Simulation summary

MS2 run on Cr2Cu3Ge [P63/mmc] (remark: not the ground state) finished: atomic volume = 13.2 Å³ per atom
rSCAN run on Be3MgSe4 [P-43m], -3% (001) biaxial strain finished: atomic volume = 18.7 Å³ per atom
vdW-DF-cx run on Ag3BiSe4 [I-42m], +1.2% biaxial strain in the (001) plane finished: atomic volume = 28.1 Å³ per atom
PBEsol run on F5OTi2 [Imm2] finished: atomic volume = 14.2 Å³ per atom
PBEsol run on MoPt2-type VPt2 [Immm] finished: atomic volume = 14.2 Å³ per atom; vs observed: volume 14.39 Å³/atom (diffraction)
r2SCAN run on GeV7 [I4/mmm] finished: atomic volume = 13.4 Å³ per atom
PBEsol run on FeCoPd4Si10 [C2/m] finished: atomic volume = 12.9 Å³ per atom
PET-OMAD-S (machine-learned potential) run on AlSr2Zn3 [P-6m2], +2% (11-20) biaxial strain finished: atomic volume = 25.2 Å³ per atom
GFN1-xTB (tight binding) run on Al2InP3 [C2/m] finished: atomic volume = 23.8 Å³ per atom
PBEsol run on Cu2Pt [P-3m1] finished: atomic volume = 12.8 Å³ per atom
PBEsol run on HgSe2Te2Zn3 [Pmm2] finished: atomic volume = 26.6 Å³ per atom
PBEsol run on Br4GeRb2 [I4/mmm] finished: atomic volume = 35.9 Å³ per atom
rev-vdW-DF2 run on 4Hb-TaS2 [P63/mmc], -3% uniaxial strain along [1-100] finished: atomic volume = 18.7 Å³ per atom; vs observed: unstrained TaS2 (Fmm2): volume 35.06 Å³/atom (diffraction)
mBEEF run on CuPd2Ta [P4/mmm] finished: atomic volume = 14.4 Å³ per atom
PBEsol run on AgO2Sm [R-3m] finished: atomic volume = 17.1 Å³ per atom
HSE06 run on Hf2PdSbTi4 [Pm] finished: atomic volume = 18.1 Å³ per atom
r²SCAN+rVV10 run on Ba2CoKN [P4/mmm] finished: atomic volume = 26.0 Å³ per atom
HSE06 run on Na2ScCoO4 [P2/m] finished: atomic volume = 10.5 Å³ per atom
PET-OMat-S (machine-learned potential) run on CoFe6W [Fmmm] finished: atomic volume = 11.5 Å³ per atom
PBEsol run on CsK3S2 [Ibam] finished: atomic volume = 35.2 Å³ per atom
PBEsol run on Ti3Mo3CN2 [P31m] finished: atomic volume = 12.1 Å³ per atom
HSE06 run on MoPt3 [Pmmn] finished: atomic volume = 15.0 Å³ per atom
MACE-MPA-0 (machine-learned potential) run on CrZn [Pm-3m] finished: atomic volume = 14.4 Å³ per atom
GAM run on chalcopyrite GeP2Zn [I-42d], -1% (110) biaxial strain finished: atomic volume = 20.2 Å³ per atom; vs observed: unstrained GeP2Zn (I-42d): volume 20.05 Å³/atom (diffraction)